DFT results

cristobalite-type germanium dioxide (001) [P4$_{1}$2$_{1}$2, tetragonal], 14.4 Å film
functional: DFT-PBE
remark: doubtful: it includes the strain energy of another functional's geometry
surface energy: 1.37 J/m2

AlGaNP [R3m, rhombohedral], point defect Si$_{P}$, 1 in 7
functional: DFT-PBEsol
cell parameter a: 3.476 Å
unit-cell edge length c: 17.72 Å
average distance from the impurity site to the 4 nearest atoms: 2.337 Å
relative change in volume per atom: 0.087 %

SnSi$_{2}$O$_{6}$ (001) [C2/c, monoclinic], 10.2 Å film
functional: DFT-PBE
VBM depth below vacuum: 7.27 eV

SrCdSnH$_{2}$ [P3m1, trigonal]
functional: RPBE
average volume per atom: 20.8 A^3/atom

MnP-type PdGe [Pnma], (010) surface, 3.5 Å film
functional: DFT-PBEsol
nearest-neighbor distance averaged over all atoms: 2.505 Å
film thickness (nucleus to nucleus): 2.669 Å
min. internuclear distance: 2.505 Å

BaSrCuO2Br [R3m], (11-20) surface, 8.2 Å film
functional: DFT-HSE06
calculated lowest direct bandgap: 2.890 eV

SiGe3N4O2 [P1]
functional: RPBE
calculated energy band gap: 3.69 eV

Pd$_{3}$Pt$_{3}$Si$_{2}$Ge [Pm, monoclinic]
functional: DFT-PBEsol
average nearest-neighbor distance around Ge (CN = 9): 2.646 Å
average nearest-neighbor distance around Si (CN = 9): 2.517 Å

silicon-XII, point defect Ge$_{Si}$ (site 2 of 2), 1 in 32
functional: revPBE
remark: doubtful: it includes the strain energy of another functional's geometry
substitution energy E$_{sub}$: 0.25 eV

Li$_{4}$PH (001) [I4$_{1}$/a, tetragonal], 12.1 Å film
functional: MS2
remark: doubtful: it includes the strain energy of another functional's geometry
surface energy: 0.73 J/m2

In$_{2}$GaSb$_{2}$As (010) [Cm, monoclinic], 6.7 Å film
functional: MACE-MPA-0+D3(BJ) (machine-learned potential)
surface energy: 0.62 J/m2

Fe$_{4}$Pt$_{3}$Pd [Cmmm, orthorhombic]
functional: DFT-PBE
cell parameter a: 5.446 Å
cell parameter along the b axis: 10.88 Å
unit-cell edge length c: 3.765 Å

MnO [R-3m]
functional: DFT-PBEsol
cell parameter a: 3.146 Å
unit-cell edge length c: 7.284 Å
experiment: a = 4.45 Å (NaCl type, rhombohedrally distorted)

o-hafnium oxide (010) [Pca2$_{1}$, orthorhombic], 15.0 Å film
functional: DFT-r2SCAN
E$_{vac}$ − E$_{CBM}$: 3.24 eV
experiment: HfO2 (phase not stated): electron affinity 2.7 eV

MgZnSe2 [R3m], neutral Se vacancy (next to 3 Mg and 1 Zn), 28-atom cell
functional: DFT-PBEsol
average nearest-neighbor outward relaxation at the defect site: -0.374 Å
maximum host-atom displacement: 0.588 Å

Ti$_{3}$Ag [Imm2, orthorhombic]
functional: PET-MAD-S 1.6 (machine-learned potential)
formation energy per atom: 0.10 eV atom⁻¹

alpha-Ti$_{3}$C$_{2}$Si, point defect As$_{Si}$, 1 in 8
functional: DFT-PBEsol
substitution energy E$_{sub}$: -0.25 eV

titanium carbide [P6$_{3}$/mmc, hexagonal], point defect N$_{C}$, 1 in 16
functional: PET-OMat-S (machine-learned potential)
substitution energy E$_{sub}$: -2.58 eV

cubic aluminum arsenide
functional: PBE+D3(BJ)
calculated widest gap in the density of states around E$_{F}$: 1.529 eV
calculated energy separation between the highest filled and lowest empty states: 1.529 eV
experiment: band gap 2.2 eV (zinc blende, 300 K)

tetrarooseveltite (bismuth arsenate), (001) surface, 8.7 Å film
functional: DFT-HSE06
VBM depth below vacuum: 8.18 eV

Mg$_{2}$GeSiO$_{6}$ [R3, rhombohedral]
functional: DFT-PBE
calculated energy band gap: 4.41 eV

dhcp aluminum, neutral point defect H$_{i}$, 48-atom cell, from the pure elements
functional: MACE-MPA-0 (machine-learned potential)
defect formation energy: 0.51 eV

SrAl$_{4}$, slab model of the (100) surface, about 11 Å thick, with Sn for the outermost Al
functional: r²SCAN+rVV10
average DOS within approximately ±0.2 eV of the Fermi level: 0.422 states/eV per atom

TiPtSe$_{4}$ [P-3m1, trigonal], point defect Sb$_{Ti}$, 1 in 4
functional: rev-vdW-DF2
average DOS within approximately ±0.4 eV of the Fermi level: 0.248 states/eV per atom

zirconium diselenide (100) [P2$_{1}$/c, monoclinic], 6.4 Å film
functional: DFT-HSE06
calculated energy band gap: 0.47 eV
experiment: bulk ZrSe2 (P-3m1): band gap 1.12 eV (single crystal, optical absorption)

CoAl3 [P4/mmm], (110) surface, 7.8 Å film
functional: DFT (LDA)
calculated energy band gap: 0.00 eV

IrCoSi$_{4}$ (101) [P4/mmm, tetragonal], 12.8 Å film
functional: DFT-PBE
nearest-neighbor distance averaged over all atoms: 2.306 Å
film thickness (nucleus to nucleus): 10.90 Å
min. internuclear distance: 2.253 Å

cobalt antimony sulfide (001) [P2$_{1}$3, cubic], 8.6 Å film
functional: DFT (LDA)
E$_{vac}$ − E$_{CBM}$: 4.74 eV

CaB6 [Pm-3m], (110) surface, 5.8 Å film
functional: PET-MAD-S 1.6 (machine-learned potential)
surface energy: 3.43 J/m2

Si$_{9}$C [R3m, rhombohedral], neutral point defect V$_{Si}$ (site 8 of 9), 40-atom cell
functional: DFT-PBEsol
average DOS within approximately ±0.4 eV of the Fermi level: 0.167 states/eV per atom

MnFeTe$_{2}$ [P-3m1, trigonal]
functional: MACE-MPA-0 (machine-learned potential)
shear modulus (VRH average): 31.10 GPa
E$_{Hill}$: 75.71 GPa
elastic stiffness coefficient c$_{11}$: 84.31 GPa
elastic stiffness coefficient c$_{12}$: 23.17 GPa
elastic stiffness coefficient c$_{13}$: 29.07 GPa
elastic stiffness coefficient c$_{33}$: 70.65 GPa

Al$_{5}$InAs$_{6}$ (010) [Cm, monoclinic], 12.2 Å film
functional: DFT-r2SCAN
E$_{vac}$ − E$_{CBM}$: 4.26 eV